Calculated properties

silver hafnium telluride Ag3HfTe4 (space group No. 215) by r2SCAN+rVV10 => magnetic moment 0.00 μB per atom
calcium ruthenium hydride Ca2RuH6 (space group No. 225) by DFT (r2SCAN) => shear modulus 45 GPa, Young's modulus 108 GPa
cubic PbZrO3 (space group Pm-3m) by AFQMC on the volume (against r2SCAN) => correction by AFQMC to the volume -1.3 %
calcium titanium oxide CaTi3O7 (space group No. 62) by r2SCAN+U => magnetic moment 0.00 μB per atom
InGeSe (space group No. 166) by r2SCAN+rVV10 => density 5.40 g/cm³, energy above competing phases 6 meV/atom, cohesive energy 3.56 eV/atom
cesium silver chloride CsAg2Cl3 (space group No. 71) by r2SCAN+rVV10 => density 4.58 g/cm³, energy above competing phases 7 meV/atom, cohesive energy 3.07 eV/atom
Mn2FeSbO6 (space group No. 14) by hybrid DFT (HSE06) => calculated band gap 2.11 eV
orthorhombic magnesium germanium nitride by hybrid DFT (HSE06) => calculated band gap 4.15 eV; vs measured: MgGeN2 (Pna21): band gap 4.28 eV (film, optical transmittance)
double perovskite Ba2YSbO6 by G0W0@r2SCAN, before the exciton => calculated band gap by G0W0, before the exciton 6.34 eV
strontium lanthanum oxide Sr2La2O5 (space group No. 64) by DFT (r2SCAN) => bulk modulus 109 GPa
yttrium tantalum nitride YTa3N6 (space group No. 11) by DFT (r2SCAN) => formation energy -1.38 eV per atom
lithium osmium nitride Li6OsN4 (space group No. 137) by DFT (PBEsol) => magnetic moment 0.00 μB per atom
Tl2CuAsO4 (space group P21) by r2SCAN+U => shear modulus 9 GPa, Young's modulus 23 GPa
SnS2 (space group R-3m) by r2SCAN+rVV10 => shear modulus 23 GPa, Young's modulus 57 GPa
K3GeTe3 (space group No. 15) by r2SCAN+rVV10 => density 3.70 g/cm³, energy above competing phases -48 meV/atom, cohesive energy 3.00 eV/atom
intermetallic Fe3Rh4Ga (space group No. 123) by DFT (r2SCAN) => bulk modulus 215 GPa
intermetallic Ca3Sn (space group No. 221) by DFT (r2SCAN) => magnetic moment 0.00 μB per atom
rubidium lithium chloride Rb2LiCl3 (space group No. 63) by hybrid DFT (HSE06) => calculated least direct gap 6.58 eV
magnesium nickel germanide MgNi3Ge2 (space group No. 194) by DFT (r2SCAN) => formation energy -0.30 eV per atom
scandium nickel silicide ScNi3Si2 (space group No. 191) by DFT (r2SCAN) (remark: the magnetic order is undecided) => magnetic moment 0.12 μB per atom
BeGeAsP (space group Cc) by r2SCAN+rVV10 => density 4.22 g/cm³, energy above competing phases 3 meV/atom, cohesive energy 3.93 eV/atom
Ag3AuS2 (space group R-3m), no spin by r2SCAN+rVV10 => formation energy 0.04 eV per atom
magnesium zirconium hydride MgZr2H6 (space group No. 166) by DFT (r2SCAN) => bulk modulus 101 GPa
cubic K2TeCl6 (space group Fm-3m) by r2SCAN+rVV10 => density 2.75 g/cm³, energy above competing phases 15 meV/atom, cohesive energy 2.87 eV/atom; vs measured: K2TeCl6 (phase not stated): density 2.645 g/cm³